Simulation summary

orthorhombic BiCoO3 (100) (Pnma), 10.9 Å film; HSE12+SOC; computed band gap 2.3 eV; vs expt.: bulk BiCoO3 (tetragonal perovskite, P4mm): band gap = 1.7 eV (powder, soft X-ray emission and absorption)
Hf3Se (I-4); MACE-MPA-0 (machine-learned potential); bulk modulus 144 GPa
Cd2BiAsO6 (Cmc21); GW (G0W0 from r²SCAN); computed widest gap near the Fermi level 3.843 eV; computed gap between filled and empty levels 3.843 eV
AlB2-type ZrB2 (P6/mmm), Ir substituting for Zr, 1 in 8; HSE03; density of states within about 0.4 eV of the Fermi level 0.200 states/eV per atom
tetragonal FeWO4Cl (P4/nmm); rVV10 (remark: not the ground state; doubtful); mean electron effective mass 1.68 m_e
La2FeIr3P4 (P-4m2), Ru substituting for Fe, 1 in 4; HISS (remark: doubtful: the cell isn't fully relaxed); density of states within about 0.4 eV of the Fermi level 0.275 states/eV per atom
orthorhombic BaCu2Se2 (010) (Pnma), 8.3 Å film; HSE06 hybrid DFT; mean distance to the nearest neighbour 2.582 Å; distance between the film's outermost nuclei 6.805 Å; shortest distance between two atoms 2.418 Å
monoclinic Ca2ScCu9 (100) (C2/m), 8.2 Å film; HSE06 hybrid DFT; density of states within about 0.2 eV of the Fermi level 0.387 states/eV per atom
Ge4SiC (I-4m2), Ga substituting for Ge (next to 2 C and 2 Ge), 1 in 20; r2SCAN meta-GGA; lattice constant a 3.693 Å; lattice constant c 16.13 Å; mean distance from the doped site to its 4 nearest neighbours 2.290 Å; change in volume per atom -0.258 %
CaMg4Au2 (P42/mnm); DFT (PBEsol); lowest optical phonon at the zone centre (negative if imaginary) 35.04 cm⁻¹
tetragonal Mg2CdZn2Se5 (I-4m2); HSE06 hybrid DFT; formation energy -1.1 eV/atom
hexagonal TiNbMo2N4 (11-20) (P-6m2), 5.7 Å film; r²SCAN+SOC; surface energy 2.5 J/m2
Mg3Nb6O11 (P-3m1), Li substituting for Nb, 1 in 12; HSE06 hybrid DFT; computed gap between filled and empty levels 0.000 eV
triclinic Ta2NbB4 (P1); r2SCAN meta-GGA; volume 10 Å³/atom
orthorhombic Sc3Ni3Li2ZnAl3 (Imm2); optB88-vdW (remark: doubtful: it includes the strain energy of another functional's geometry); formation energy -0.5 eV/atom
monoclinic AcHO2 (P21/m); DFT (PBEsol); lowest optical phonon at the zone centre (negative if imaginary) -257.2 cm⁻¹
monoclinic MnPdO4 (C2/m), neutral Pd-on-Mn antisite, 36-atom cell; r²SCAN+rVV10 (remark: not the ground state); mean outward shift of the defect site's first shell of neighbours 0.083 Å; largest shift of a host atom 0.087 Å
tetragonal BaMoO4, Sb incorporated on the Mo sublattice, 1 in 8; r2SCAN meta-GGA; net spin moment of the cell 1 μB; largest spin moment on one atom 0.189 μB
monoclinic AlAsO4 (100) (P21), 8.9 Å film; HSE06 hybrid DFT (remark: doubtful: a missing or small moment may come from starting with too little spin, or none); ionization energy 7.7 eV
monoclinic InAlPSb (P21/m), neutral vacancy on the Al sublattice, 32-atom cell, from the pure elements; HSE06 hybrid DFT (remark: doubtful: it includes the strain energy of another functional's geometry); formation energy 1.8 eV
tetragonal ThSiSe (I4/mmm), neutral vacancy on the Se sublattice, 30-atom cell; DFT (PBEsol); density of states within about 0.4 eV of the Fermi level 0.304 states/eV per atom
tetragonal TiRuAl5 (P4/mmm), Hf incorporated on the Ti sublattice, 1 in 4; HSE06 hybrid DFT; substitution energy -0.2 eV
Mg2Ru2Sn (P4/mbm), (100) surface, 13.2 Å film; SG4; computed band gap 0.0 eV
BaGaSbF (P4/nmm); HSE06 hybrid DFT; density of states within about 0.2 eV of the Fermi level 0.164 states/eV per atom
tetragonal Zr4TaN4 (001) (I4/m), 6.9 Å film; DFT (PBEsol); density of states within about 0.2 eV of the Fermi level 0.509 states/eV per atom
orthorhombic LaPd (Pnma); DFT (PBEsol); density of states within about 0.4 eV of the Fermi level 0.758 states/eV per atom
Ag4Hg2Ge2TeS3Se4 (P1); PET-OMat-S+D3(BJ) (machine-learned potential); transverse speed of sound in a polycrystal 1.439 km/s; elastic Debye temperature 164.5 K
orthorhombic CaAuAl (Pnma), neutral native Au interstitial, 24-atom cell; HSE06 hybrid DFT; density of states within about 0.4 eV of the Fermi level 0.354 states/eV per atom
tetragonal Ba4TiSn3S12 (I4mm); SevenNet-l3i5 (machine-learned potential) (remark: doubtful: the cell and its end members may not have kept one structure); energy of mixing from BaTiS3 and BaSnS3 in the P4mm structure 15.87 meV/atom
Fe7GaAl4 (P-3m1), (10-10) surface, 3.5 Å film; HSE06 hybrid DFT; density of states within about 0.2 eV of the Fermi level 0.301 states/eV per atom; spin polarisation near the Fermi level -16.49 %; largest spin moment on one atom 3.107 μB
tetragonal Au7CuAl2 (100) (I4/mmm), 8.3 Å film; r2SCAN meta-GGA; surface energy 1.0 J/m2
tetragonal VAgAl2 (110) (P4/mmm), 7.8 Å film; vdW-DF-C09; work function 4.2 eV